crystal  space group  case  expt.  method  remark  result
Mn3Fe4  C2/m  -  -  PBEsol  -  formation energy 0.07 eV per atom
Sr2Pd2Ga(100) slab  Fdd2  5.1 Å slab  -  SG4  doubtful: it includes the strain energy of another functional's geometry  surface energy 0.96 J/m²
La2WN4(001) slab  Fddd  6.6 Å slab  -  PBEsol  -  surface energy 0.97 J/m²
LaO2(010) slab  Amm2  7.4 Å slab  -  LDA  doubtful: it includes the strain energy of another functional's geometry  surface energy 1.33 J/m²
Sn2SiTeSe2S  Cm  -  -  B3LYP  -  theoretical band gap 2.02 eV
Cs4BeP2  R-3m  -  -  HISS+SOC  -  electron effective mass 0.35 electron masses
Hf2MoO6  C2/m  -  -  r2SCAN  doubtful: the cell's symmetry or starting geometry may have kept it from a lower structure  theoretical widest gap near the Fermi level 1.313 eV; theoretical gap between filled and empty levels 0.056 eV
ordered InP0.8Sb0.2  I-4m2  -  -  PBEsol  -  formation energy -0.15 eV per atom
Cu7Ag  P-6m2  -  -  SCAN  doubtful: it includes the strain energy of another functional's geometry  energy of mixing from Ag and Cu in the P63/mmc structure 59.55 meV/atom
LaRh4Sn6  I-42m  -  -  PBEsol  -  bulk modulus 120 GPa
Ta2Ru3  I4/mmm  (110) surface, 8.9 Å film  -  r2SCAN  -  surface energy 2.55 J/m²
B4C2SeS  I-4  -  -  AM05  doubtful: it includes the strain energy of another functional's geometry  energy of mixing from B2CS and B2CSe in the I-42d structure 13.42 meV/atom
Ta2Cu3Ga  P2/m  -  -  optB86b-vdW  -  density of states within about 0.4 eV of the Fermi level 0.749 states/eV per atom
ordered W0.5Mo0.5  Amm2  -  -  PET-OMat-S (machine-learned potential)  -  volume 16.0 Å³ per atom
TiNb3C2N2(100) slab  I4/mmm  8.8 Å slab  -  PET-OMat-S (machine-learned potential)  -  surface energy 0.99 J/m²
Ba4Ti3O10  Fmm2  zirconium-on-titanium substitution (site 1 of 2), 1 out of 6  -  HSE06  -  substitution energy -0.84 eV
CdAl4As4Se  R3m  sulfur-on-arsenic substitution (site 1 of 4), 1 out of 16  -  LDA  doubtful: it includes the strain energy of another functional's geometry  substitution energy 0.01 eV
Ga7AlN6P2  Pm  neutral vacant phosphorus site (next to 4 Ga), 32-site supercell, all Δμ = 0 relative to the elemental phases  -  LDA  doubtful: it includes the strain energy of another functional's geometry  formation energy 1.50 eV
LaAuCu4  F-43m  neutral gold-on-copper antisite defect, 24-site supercell, all Δμ = 0 relative to the elemental phases  -  PBEsol  -  formation energy -0.45 eV
LaYAuSi3  Fmmm  -  -  HSE06  -  density of states within about 0.4 eV of the Fermi level 0.273 states/eV per atom
SiO2 (silica)  P1  bromine-on-oxygen substitution (site 3 of 8), 1 out of 32  undoped SiO2 (phase not stated): band gap 8.8 eV (approximate value)  HSE06  doubtful  theoretical widest gap near the Fermi level 3.075 eV
TlCrC2O6  R-3  -  -  r2SCAN  -  largest spin moment on one atom 2.588 μB
CaHfNi2(110) slab  P4/mmm  4.5 Å slab  -  r2SCAN  -  work function 3.01 eV
NaAcPo2(11-20) slab  R-3m  9.6 Å slab  -  HSE03  -  electron affinity 2.86 eV
ordered Sr0.7Ca0.3  P-1  -  -  PET-MAD-S 1.6 (machine-learned potential)  -  shear modulus (Hill average) 10.98 GPa; Young's modulus (Hill average) 25.31 GPa; Poisson's ratio (Hill average) 0.153; longitudinal speed of sound in a polycrystal 3.397 km/s; transverse speed of sound in a polycrystal 2.175 km/s; elastic Debye temperature 190.0 K
GaBiO4  Cmmm  -  -  PBEsol  -  shear modulus (Hill average) 71.91 GPa; Young's modulus (Hill average) 188.8 GPa; Poisson's ratio (Hill average) 0.313; longitudinal speed of sound in a polycrystal 5.748 km/s; transverse speed of sound in a polycrystal 3.001 km/s; elastic Debye temperature 438.1 K
Sr2InTaO6  C2/m  -  Sr2InTaO6 (P21/c): band gap 3.84 eV (powder, diffuse reflectance)  GW (G0W0 from r2SCAN)  -  theoretical widest gap near the Fermi level 5.979 eV; theoretical gap between filled and empty levels 5.979 eV
MAX-phase Mo2GaC  -  zinc-on-gallium substitution, 1 out of 8  -  r2SCAN  -  lattice constant a 3.045 Å; lattice constant c 13.15 Å; mean distance from the doped site to its 12 nearest neighbours 2.909 Å; change in volume per atom -0.266 %
Cs3H2F  P-3m1  neutral vacant cesium site (next to 3 F and 3 H), 24-site supercell, all Δμ = 0 relative to the elemental phases  -  PET-OMat-S (machine-learned potential)  -  formation energy 2.19 eV
CrPd6Ru2  Immm  -  -  PBEsol  doubtful  density 11.76 g/cm³; mean distance to the nearest neighbour 2.665 Å; lattice constant a 3.834 Å; lattice constant b 8.103 Å; lattice constant c 8.112 Å; mean distance from Ru to its 12 nearest neighbours 2.704 Å
LuVO3(001) slab  Pnma  7.7 Å slab  -  rMS-RPBEl  -  density of states within about 0.2 eV of the Fermi level 0.253 states/eV per atom; spin polarisation near the Fermi level 100 %; largest spin moment on one atom 1.864 μB
HfZrTiS3Se3  Cm  -  -  BEEF-vdW  doubtful: the gap is so narrow that the bands may be inverted  electron effective mass 0.74 electron masses